First-principles data

Task: estimate the r2SCAN result for Ir7La2 (space group R-3m).
Answer: modulus of rigidity 67 GPa and modulus of elasticity in tension 183 GPa

Task: estimate the r2SCAN result for NaKSe (space group Pnma).
Answer: modulus of rigidity 14.6 GPa and modulus of elasticity in tension 36 GPa

Task: estimate the r2SCAN+rVV10 result for SnAu2HgSe4 (space group Pc).
Answer: modulus of rigidity 8.3 GPa and modulus of elasticity in tension 22.5 GPa

Q: What does r2SCAN+rVV10 give for InNaP2 (space group P2_1)?
A: The modulus of rigidity is 14 GPa and the modulus of elasticity in tension is 37 GPa.

Q: What does r2SCAN+rVV10 give for SnIrGd (space group P-62m)?
A: The modulus of rigidity is 43 GPa and the modulus of elasticity in tension is 115 GPa.

Q: What does PBE give for SiBCP (space group R3m)?
A: The modulus of rigidity is 161 GPa and the modulus of elasticity in tension is 371 GPa.

Q: What does r2SCAN+rVV10 give for Cd3Cs2Te4 (space group Ibam)?
A: The modulus of rigidity is 10 GPa and the modulus of elasticity in tension is 26 GPa.

Task: estimate the PBE result for LuNiAl2 (space group Cmcm).
Answer: modulus of rigidity 62 GPa and modulus of elasticity in tension 153 GPa

Task: estimate the r2SCAN+U result for MnBe2O4 (space group C2/m).
Answer: modulus of rigidity 120 GPa and modulus of elasticity in tension 297 GPa

Task: estimate the r2SCAN+rVV10 result for Be3Na4Si3As2 (space group Pmm2).
Answer: modulus of rigidity 36 GPa and modulus of elasticity in tension 86 GPa

Task: estimate the PBE result for B3P3N8 (space group P-6).
Answer: modulus of rigidity 170 GPa and modulus of elasticity in tension 420 GPa

Task: estimate the r2SCAN result for Tl2ScS2Cl (space group P21/m).
Answer: modulus of rigidity 15 GPa and modulus of elasticity in tension 38 GPa

In experiments on Bi2Mg3 (P-3m1), the shear modulus is 13.4 GPa (resonant ultrasound spectroscopy) and the Young's modulus is 36 GPa (by resonant ultrasound spectroscopy).
Task: estimate the PBE result for α-Bi2Mg3.
Answer: modulus of rigidity 15 GPa and modulus of elasticity in tension 38 GPa

Task: estimate the r2SCAN result for VNbC2 (space group I4_1/amd) (no spin).
Answer: modulus of rigidity 207 GPa and modulus of elasticity in tension 508 GPa

Experimentally, B2O3 (amorphous) has a shear modulus of 6.8 GPa (glass, listed for glass transition range) and a Young's modulus of 17 GPa.
Q: What does r2SCAN+rVV10 give for B2O3 (space group Cmcm)?
A: The modulus of rigidity is 47.3 GPa and the modulus of elasticity in tension is 113 GPa.

Q: What does r2SCAN give for Nb3TaYN5 (space group R-3m)?
A: The modulus of rigidity is 206 GPa and the modulus of elasticity in tension is 502 GPa.

Q: What does PBE give for Hf5GeC4 (space group P6_3/mmc)?
A: The modulus of rigidity is 139.8 GPa and the modulus of elasticity in tension is 338 GPa.

Q: What does r2SCAN+rVV10 give for NaOH (space group Cmcm)?
A: The modulus of rigidity is 29 GPa and the modulus of elasticity in tension is 72 GPa.

Task: estimate the r2SCAN result for spinel Co2ZnO4.
Answer: modulus of rigidity 91.6 GPa and modulus of elasticity in tension 243 GPa

Task: estimate the PBE result for A15 OsCr3.
Answer: modulus of rigidity 110 GPa and modulus of elasticity in tension 293 GPa

Q: What does r2SCAN give for MoV5Ge2B (space group Amm2)?
A: The modulus of rigidity is 102 GPa and the modulus of elasticity in tension is 261 GPa.

Q: What does r2SCAN give for Ru11Hf (space group P-62m)?
A: The modulus of rigidity is 162 GPa and the modulus of elasticity in tension is 412 GPa.

Task: estimate the r2SCAN result for CaAl2Si2 (space group P-3m1) (no spin).
Answer: modulus of rigidity 47 GPa and modulus of elasticity in tension 114 GPa

Task: estimate the r2SCAN result for TaLiO2 (space group R3m).
Answer: modulus of rigidity 90 GPa and modulus of elasticity in tension 230 GPa

Q: What does r2SCAN give for Ru3Pa3Th4 (space group P6_3mc)?
A: The modulus of rigidity is 28 GPa and the modulus of elasticity in tension is 75 GPa.

Experimentally, TiN (Fm-3m) has a shear modulus of 173 GPa (Brillouin scattering) and a Young's modulus of 350 GPa.
Task: estimate the r2SCAN result for TiN (space group P6_3/mmc).
Answer: modulus of rigidity 195 GPa and modulus of elasticity in tension 478 GPa

Q: What does r2SCAN give for Re2CoRu (space group Pmm2)?
A: The modulus of rigidity is 187 GPa and the modulus of elasticity in tension is 472 GPa.

Q: What does PBE give for TiCrGe (space group P-62m) (no spin)?
A: The modulus of rigidity is 58 GPa and the modulus of elasticity in tension is 156 GPa.

Q: What does r2SCAN+rVV10 give for Pb6MgGe7O21 (space group R-3)?
A: The modulus of rigidity is 35 GPa and the modulus of elasticity in tension is 86 GPa.

Task: estimate the r2SCAN result for GaGd2Li2Ge (space group P-6m2).
Answer: modulus of rigidity 34.4 GPa and modulus of elasticity in tension 86 GPa

Q: What does r2SCAN give for CdTi(BO3)2 (space group R-3c)?
A: The modulus of rigidity is 55 GPa and the modulus of elasticity in tension is 147 GPa.

Task: estimate the PBE result for Pt4Zr (space group P4/m).
Answer: modulus of rigidity 87.7 GPa and modulus of elasticity in tension 233 GPa